DFT results

Within r²SCAN+rVV10, rock salt GeS (Fm-3m) is found to have an average volume per atom of 19.3 Å³/atom. When GeS (Pnma) is measured, the volume is 20.48 Å³/atom (diffraction).